First-principles data

Experimentally, BaTiO3 (Pm-3m) at ambient pressure has a band gap of 3.41 eV (thermal gap from high-temperature equilibrium conductivity (above 600 C), conductivity minimum vs PO2). PBE predicts that cubic barium titanate (under 2 GPa) has a calculated band gap of 1.7 eV.

PW91 predicts that Na3As-type sodium phosphide (remark: without LO-TO splitting) has a highest-frequency Γ mode without LO–TO splitting of 214 cm^-1.

r2SCAN gives B2 MgLu [Pm-3m] an average DOS within approximately ±0.2 eV of the Fermi level of 0.953 states/eV per atom and an average band velocity magnitude at EF of 4.543 10⁵ m/s.

PBE+rVV10L gives InScY6N8 [P2/m] (+1% (001) biaxial strain, out-of-plane dimension fixed) a calculated direct gap Eg,dir of 0.490 eV.

PBE predicts that Sm [P63/mmc] has a magnetization M of 6.6 μ_B/atom.

PET-OMat-S (machine-learned potential) predicts that CoCdF4 [Cmmm] has a mean atomic volume of 14 Å³/atom.

PBE predicts that Hf2CaSrO6 [Cmmm] has a compression modulus of 155 GPa.

r2SCAN gives AlTaO4 [P-4m2] (at 16 GPa) (remark: doubtful) a harmonic average of the effective mass of holes over crystal directions of 1.112 m₀.

HSE06@PBE predicts that Be2MgN2 [P-3m1] has a calculated direct gap Eg,dir of 6.860 eV.

PET-MAD-S 1.6 (machine-learned potential) gives SnSi2Ge3 [P3m1] a softest optical mode frequency at q = 0 (negative if unstable) of 50.13 cm^-1.

SCAN predicts that PdCo5 [R32] (uniaxial ε_[1-100] = -3%, ε⊥ = 0) has a magnetization M of 1.5 μ_B/atom.

rev-vdW-DF2 predicts that Mn2PBr [R3m] (under 3 GPa) has a relative volume variation of -7.484 %.

PET-OMat-S (machine-learned potential) predicts that VNbO4 [Cmmm] (-0.5% biaxial strain in the (100) plane) has a mean atomic volume of 12 Å³/atom.

When LiNbO3 (R-3) is measured, the highest zone-centre phonon is 738 cm⁻¹ (powder, Raman scattering). MACE-MPA-0 (machine-learned potential) predicts that paraelectric lithium niobate (remark: without LO-TO splitting) has a highest-frequency Γ mode without LO–TO splitting of 854 cm^-1.

PBE gives Ga3InN4 [Pm] (under uniaxial strain of +2% in the [010] direction) a softest optical mode frequency at q = 0 (negative if unstable) of 105.2 cm^-1.

PBEsol gives YSc2F9 [Cmmm] a softest optical mode frequency at q = 0 (negative if unstable) of -62.11 cm^-1, an average high-frequency dielectric constant of 2.155 and a long-wavelength index of refraction (isotropic average) of 1.468.